Simulation summary

Within HSE06 hybrid DFT, the potassium uranium oxide K3U4O12 [#166] is found to have a calculated band gap of 2.92 eV.

CsAu2PS4 [#23] was studied in HSE06 hybrid DFT, where its calculated band gap equals 2.65 eV.

Ti3Ni4Si4 [Immm] was studied in r2SCAN meta-GGA, where its calculated band gap equals 0.00 eV.

Within HSE06 hybrid DFT, BaY2Si2S8 [Cc] is found to have a calculated band gap of 3.84 eV.

C12H9BrN4O [#2] was studied in HSE06 hybrid DFT, where its calculated band gap equals 3.10 eV.

Within r2SCAN+rVV10, the rubidium cerium samarium sulfide Rb3CeSm3S8 [#166] (remark: 4f levels left out) is found to have a calculated band gap of 1.46 eV.

Within HSE06 hybrid DFT, RbPt(PO4)2 [#147] is found to have a calculated band gap of 0.07 eV.

Rb2Al(IO3)6 [#148] was studied in HSE06 hybrid DFT, where its calculated band gap equals 0.00 eV.

the barium bismuth iodide Ba3BiI3 [#221] was studied in HSE06 hybrid DFT, where its calculated band gap equals 1.30 eV.

the cesium rubidium niobium telluride Cs2RbNbTe4 [#121] was studied in HSE06 hybrid DFT, where its calculated band gap equals 1.85 eV.

CuMn10N8 [C2/m] was studied in HSE06 hybrid DFT, where its calculated band gap equals 0.00 eV.

the cesium thallium lead bromide Cs3Tl3PbBr8 [#166] was studied in HSE06 hybrid DFT, where its calculated band gap equals 3.95 eV.

Measurements on Mg0.25Zn0.75O (alloy, wurtzite, P63mc) find a band gap of 3.8 eV (film, 300 K, optical absorption). ordered Mg0.25Zn0.75O [#31] was studied in HSE06 hybrid DFT, where its calculated band gap equals 3.21 eV.

Within HSE06 hybrid DFT, Cs2GeCl4 [I4/mmm] is found to have a calculated band gap of 2.13 eV.

Within HSE06 hybrid DFT, NH4In(HPO3)2 [P63mc] is found to have a calculated band gap of 6.13 eV.

Ba4PdAg3 [Pmm2] was studied in r2SCAN meta-GGA, where its calculated band gap equals 0.00 eV.

FrTaF6 [R-3] was studied in HSE06 hybrid DFT, where its calculated band gap equals 8.59 eV.

CaTh(BO3)2 [#148] was studied in HSE06 hybrid DFT, where its calculated band gap equals 6.81 eV.

Within r2SCAN+U+rVV10, KUVCl6 [P-31c] is found to have a calculated band gap of 1.63 eV.

caesium hydroxide [#62] was studied in GW (G₀W₀@r2SCAN), where its calculated band gap equals 6.66 eV.

Within r2SCAN meta-GGA, the Sc-Mg-Zr compound Sc4Mg2Zr [#65] is found to have a calculated band gap of 0.00 eV.

Within HSE06 hybrid DFT, CdCrPa2O8 [I-4] is found to have a calculated band gap of 3.39 eV.

the rubidium lithium uranium chloride RbLiUCl5 [#15] was studied in r2SCAN+U, where its calculated band gap equals 2.44 eV.

Nb3RhIr2 [P4/mmm] was studied in r2SCAN meta-GGA, where its calculated band gap equals 0.00 eV.